Computed values

rock-salt SrSe [Fm-3m]; r2SCAN+rVV10; volume: 30.5 Å³/atom; vs expt.: volume = 30.23 Å³/atom (diffraction)
LaY(BO3)2 [P1]; r2SCAN meta-GGA; volume: 11.8 Å³/atom
Sc2Mg2Zr4Nb2Al9 [R-3m]; r2SCAN meta-GGA; net magnetic moment: 0.00 μB/atom
NbS3 [P2_1/m]; r2SCAN+rVV10; density: 4.21 g/cm³; energy above competing phases: 53 meV/atom; cohesive energy: 4.92 eV/atom; states at Fermi level: 0.33 per eV per atom; vs expt.: NbS3 (distorted ZrSe3 type, P-1): density = 4.143 g/cm³
Ga2O3 [Ia-3], ion: Cu, by: interstitial, directions: 1; HSE06 (on a learned potential's structures, which DFT didn't relax again where its forces were small, with any size correction from that potential's own relaxations, and in HSE06's lattice) (remark: here with no correction for the supercell's size); migration barrier for interstitial Cu along the easiest path, by HSE06: 1.19 eV
OsInGa2 [Pmn2_1]; r2SCAN+rVV10; bulk modulus: 128 GPa
Tl3InTiGeO10 [P21/m]; HSEsol; formation energy: -1.53 eV/atom
Ni9Au2O13 [P2/m]; r2SCAN meta-GGA; density: 7.12 g/cm³; energy above competing phases: 86 meV/atom; cohesive energy: 4.50 eV/atom; states at Fermi level: 0.19 per eV per atom